Calculations on the (111) surface of BaGdCl5 (C2/c) with DFT-r2SCAN yield a valence band maximum below the vacuum level of 7.67 eV. Calculations on Y$_4$HfN$_5$ (I4) with DFT-r2SCAN yield a bulk elastic modulus of 181 GPa. Calculations on Pb$_4$Zr$_3$TiO$_{12}$ (P1) (carriers: holes) with HSE06 with spin-orbit coupling where it matters, at 300 K yield a m*$_{DOS}$,h (HSE06) of 1.66 m₀. With DFT-r2SCAN, we obtain for Ti$_3$CN$_2$ (C2/m) a shear elastic modulus of 206 GPa and a Young's modulus (Y) of 497 GPa. Calculations on Ti$_2$WPd (Fm-3m) with DFT-r2SCAN yield a volume per atom of 15.5 Å^3/atom. Calculations on MgMnTe$_2$ (P-4m2) (temperature: 300, mass of: Mn, mass: 127.6) with Boltzmann equation in r2SCAN, with Mn's mass set to 127.6 (remark: without scattering by spins) yield a κ$_L$ along b at room temperature (r2SCAN, phonon BTE, modified mass for one element) of 7.12 W/(m K) and a lattice thermal conductivity along the c axis at room temperature (BTE, r2SCAN, one element's mass modified) of 6.84 W/(m K). With DFT-r2SCAN, we obtain for N-Nb$_2$O$_5$ a volume per atom of 14.1 Å^3/atom. In the lab, Nb2O5 (C2/c) shows a volume of 11.91 Å³/atom (diffraction). With r2SCAN+rVV10, we obtain for CdZn$_3$O$_4$ (P-43m) a crystallographic density D$_x$ of 6.10 g/cm³, an energy relative to competing phases of 61 meV per atom and an energy of cohesion of 3.74 eV atom⁻¹. With DFT-r2SCAN, we obtain for Mg3FeAl9Si5 (P-62m) a total magnetic moment per atom of 0.00 μB/atom. Calculations on huntite-type NdGa$_3$(BO$_3$)$_4$ with DFT-r2SCAN yield a lattice thermal conductivity along the most conductive direction at room temperature (BTE, r2SCAN) of 5.51 W/(m K). Calculations on TlTeS (P1) with HSE06 with spin-orbit coupling yield a CB-edge spin splitting Δ$_c$ from HSE06 of 36 meV, a CBM k-linear spin-splitting strength (HSE06+SOC) of 0.54 eV Å, a Rashba contribution to the spin texture at the conduction band edge (HSE06) of 36 %, a HSE06 single-axis weight of the spin polarisation at the bottom of the conduction band of 60 %, an overall single-axis fraction of the CBM spin texture (HSE06) of 59 % and a HSE06 VBM valley splitting of 0.000 meV. With r2SCAN+rVV10, we obtain for BiTeSe (C2/m) a theoretical smallest valence-to-conduction band separation at the same k-point of 0.29 eV and a theoretical E$_g$ (with SOC) of 0.06 eV.